According to GGA-PBEsol, Ge9Si (R3m) (-1.5% biaxial strain in the (0001) plane) has an a-axis length of 3.932 Å, a cell parameter along the c axis of 49.11 Å, a ρ_calc of 5.164 g cm⁻³, a mean nearest-neighbour (NN) spacing of 2.415 Å, a minimum first-shell distance around Ge of 2.396 Å and a largest Ge–ligand distance in the first coordination shell of 2.456 Å.

According to LDA, In4GaP5 (Cm) (+1.5% biaxial strain in the (010) plane) has a volume per atom of 24.2 Å3/atom.

According to r2SCAN+D3(BJ), trigonal Tl₈TeS₃Se₄ (P3m1) (same cell size and shape as In₈TeS₃Se₄) has a DOS near EF (about ±0.4 eV) of 0.065 states/eV per atom.

According to RPBE, orthorhombic ordered NbAs₀.₅P₀.₅ (Imm2) (+1% isotropic strain within the (001) plane) has a volume per atom of 17.4 Å3/atom.

According to GGA-PBEsol, rhombohedral Ga₆AlN₃As₄ (R3m) (+2% isotropic strain within the (0001) plane) has an energy relative to the unstrained structure of 7.342 meV per atom and a mean biaxial stress (tension positive) of 3.251 GPa.

At the MACE-MPA-0 (machine-learned potential) level, tetragonal WSi2 (I4/mmm) (-0.5% biaxial strain in the (100) plane) shows a volume per atom of 13.4 Å3/atom. In experiments on unstrained WSi2 (I4/mmm), the volume is 13.48 Å³/atom (diffraction).

At the r²SCAN level, orthorhombic hafnium orthosilicate (HfSiO₄) (Cmmm) shows a volume per atom of 10.1 Å3/atom. In the lab, HfSiO4 (I41/amd) shows a volume of 10.73 Å³/atom (diffraction).

According to HSE06@PBE, orthorhombic HgZn₃Se₂Te₂ (Pmm2) (+1% isotropic strain within the (001) plane) has a theoretical band gap of 1.10 eV.

At the GFN1-xTB (tight binding) level, hcp Ru (P63/mmc) (at 8 GPa) shows a volume per atom of 13.6 Å3/atom. As measured, Ru (P63/mmc) at ambient pressure has a volume of 13.57 Å³/atom (diffraction).

At the rigid-ion Morse (force field) level, orthorhombic ordered Ge₀.₂₅Si₀.₇₅O₂ (Immm) (at 2 GPa) (remark: without LO-TO splitting) shows a maximum zone-center phonon frequency (no LO-TO splitting) of 1044 cm⁻¹.

At the GGA-PBE level, tetragonal Pb₂TiNbO₆ (P4/mmm) shows a DOS near EF (about ±0.2 eV) of 0.243 states/eV per atom and a highest spin moment of any atom of 0.000 Bohr magnetons.

At the vdW-DF-cx level, monoclinic InAlS₃ (Cm) shows a hole effective mass mh* harmonically averaged over directions of 0.744 m_e.

According to PBE0@PBE, orthorhombic ordered CsCl₀.₆Br₀.₄ (Cmmm) has a theoretical Eg (direct) of 6.844 eV.

At the PBE+D3 level, rhombohedral AlIn₃SbN₃ (R3m) shows a volume per atom of 18.5 Å3/atom.

At the PBE+D3(BJ) level, hexagonal ordered In₀.₅Ga₀.₅S (P-6m2) (remark: without LO-TO splitting) shows a maximum zone-center phonon frequency (no LO-TO splitting) of 332 cm⁻¹.

At the GGA-PBEsol level, monoclinic TiMoCN (Cm) (-3.6% isotropic strain within the (001) plane) shows a theoretical band gap of 0.00 eV.

At the SevenNet-0 (machine-learned potential) level, MgLaAlO4 (I4mm) shows an E_f of -2.46 eV/atom.

According to PBE+U, orthorhombic NaLiMn₄O₈ (Pmmn) has a highest spin moment of any atom of 3.880 Bohr magnetons.

According to PBE+D4, tetragonal SrCu₂O₂ (I4₁/amd) (-1% isotropic strain within the (110) plane) has an energy relative to the unstrained structure of 1.285 meV per atom and a mean biaxial stress (tension positive) of -1.388 GPa.

According to PBE+U, CrMn3P4O16 (Pm) has a volume per atom of 11.9 Å3/atom.

According to AM05+SOC, tetragonal NiW (P4/mmm) (+3.6% shear deformation between [100] and [001]) has a theoretical band gap of 0.00 eV.

At the r²SCAN level, trigonal TiTaNb₂N₄ (P3m1) (+3% isotropic strain within the (0001) plane) shows a relative change in the (0001) interplanar spacing of -1.360 %.

According to PBE+D3(BJ), trigonal ordered GaSe₀.₅S₀.₅ (P3m1) has a hole effective mass mh* harmonically averaged over directions of 0.312 m_e.

According to SCAN, HfO2 (Pca21) has a theoretical Eg (direct) of 5.014 eV. Measurements on HfO2 (phase not stated) find a smallest direct gap of 5.9 eV.

According to r²SCAN, cubic Mn₃Ge (Pm-3m) has a net magnetic moment μ of 2.33 μ_B/atom. As measured, Mn3Ge (D0_22, I4/mmm) has a saturation moment per atom of 0.23 μB (298 K, composition Mn3.4Ge).

At the GGA-PBE level, K3MnPb4 (Pmmn) shows a volume per atom of 39.6 Å3/atom.

According to r²SCAN, hexagonal RbCrSe₂O₆ (P6₃mc) has a net magnetic moment μ of 0.30 μ_B/atom.

At the optB88-vdW level, monoclinic HgInGaTe₄ (C2) shows a volume per atom of 34.7 Å3/atom.

At the rSCAN level, orthorhombic TiW₂NbSi₄ (Pmm2) shows a DOS near EF (about ±0.2 eV) of 0.457 states/eV per atom.

At the GGA-PBE level, orthorhombic PZO (PbZrO₃) (Amm2) shows a volume per atom of 15.0 Å3/atom. Experimentally, it has a volume of 14.36 Å³/atom (diffraction).

According to GGA-PBEsol, alpha-sodium disulfide has an E_f of -0.84 eV/atom. Measurements on it find a formation enthalpy of -94.9 kcal/mol for Na2S2 (298 K).

At the GGA-PBEsol level, monoclinic indium germanate (uniaxially strained by +1% along [010]) (remark: without LO-TO splitting) shows a maximum zone-center phonon frequency (no LO-TO splitting) of 979 cm⁻¹.